DFT results

Crystal, Symmetry, Case, Functional, Result, measured
LiTaO3 (lithium tantalate), No. 127, -, DFT-r2SCAN, volume 11 Å³/atom, LiTaO3 (R3c): volume 10.56 Å³/atom (diffraction)
ScSbSTe2, Cm, -, DFT-PBEsol, formation energy -0.8 eV/atom, -
ordered Mg0.5Zn0.5O, No. 25, ordered variant in P-4m2, DFT-r2SCAN, volume 12 Å³/atom, -
tetragonal magnesium orthotitanate, -, (001) in-plane biaxial strain of -3%, DFT (LDA), volume 10 Å³/atom, -